DFT results

With MACE-MPA-0 (machine-learned potential), we obtain for PtNiAu2 (P2/m) a shear modulus (Hill average) of 42.50 GPa, a Young's modulus (Hill average) of 117.8 GPa, a Poisson's ratio (Hill average) of 0.386, a longitudinal speed of sound in a polycrystal of 3.663 km/s, a transverse speed of sound in a polycrystal of 1.579 km/s and an elastic Debye temperature of 211.8 K.

With MACE-MPA-0+D3(BJ) (machine-learned potential), we obtain for ZnSnO3 (C2/m) a shear modulus (Hill average) of 44.95 GPa and a Young's modulus (Hill average) of 120.7 GPa.

Calculations on NaCaI3 (Pnma) with PET-OMAD-S (machine-learned potential) yield a shear modulus (Hill average) of 4.60 GPa, a Young's modulus (Hill average) of 11.70 GPa, a Poisson's ratio (Hill average) of 0.271, a longitudinal speed of sound in a polycrystal of 1.944 km/s, a transverse speed of sound in a polycrystal of 1.090 km/s and an elastic Debye temperature of 107.4 K.

With GFN1-xTB (tight binding), we obtain for wurtzite GaN a shear modulus (Hill average) of 52.91 GPa, a Young's modulus (Hill average) of 134.4 GPa, an elastic constant C11 of 175.5 GPa, an elastic constant C12 of 64.39 GPa, an elastic constant C13 of 49.34 GPa and an elastic constant C33 of 201.1 GPa. Experiment gives it a shear modulus of 123 GPa (isotropic average of measured elastic constants), a Young's modulus of 290 GPa, a C11 of 390 GPa (wurtzite), a C12 of 145 GPa (wurtzite, single crystal, bulk), a C13 of 106 GPa (single crystal, 300 K) and a C33 of 398 GPa (wurtzite, single crystal, bulk).

With CHGNet 0.3.0 (machine-learned potential), we obtain for Ba2BiSbO6 (P4/mmm) a shear modulus (Hill average) of 35.26 GPa, a Young's modulus (Hill average) of 96.87 GPa, an elastic constant C11 of 224.5 GPa, an elastic constant C12 of 88.93 GPa, an elastic constant C13 of 82.07 GPa and an elastic constant C33 of 197.2 GPa.

Calculations on MgB2Si2 (Pnnm) with MACE-MPA-0 (machine-learned potential) yield a shear modulus (Hill average) of 49.52 GPa, a Young's modulus (Hill average) of 129.9 GPa, a Poisson's ratio (Hill average) of 0.312, a longitudinal speed of sound in a polycrystal of 8.441 km/s, a transverse speed of sound in a polycrystal of 4.414 km/s and an elastic Debye temperature of 619.9 K.

With MACE-MPA-0 (machine-learned potential), we obtain for antifluorite Mg2Sn a shear modulus (Hill average) of 21.94 GPa, a Young's modulus (Hill average) of 56.41 GPa, an elastic constant C11 of 67.92 GPa, an elastic constant C12 of 31.75 GPa, an elastic constant C44 of 24.97 GPa and a Poisson's ratio (Hill average) of 0.285. Experiment gives it a shear modulus of 34.2 GPa (Voigt average from measured stiffnesses), a C11 of 82.4 GPa (sound velocities), a C12 of 20.8 GPa and a C44 of 36.6 GPa (sound velocities).

Calculations on B3 MgO with SevenNet-0 (machine-learned potential) yield a shear modulus (Hill average) of 45.46 GPa, a Young's modulus (Hill average) of 120.0 GPa, an elastic constant C11 of 140.3 GPa, an elastic constant C12 of 96.12 GPa and an elastic constant C44 of 73.37 GPa. Measurements on MgO (Fm-3m) find a Young's modulus of 315 GPa (ceramic, 293 K). Measurements on MgO (rock salt, Fm-3m) find a shear modulus of 130 GPa (293 K).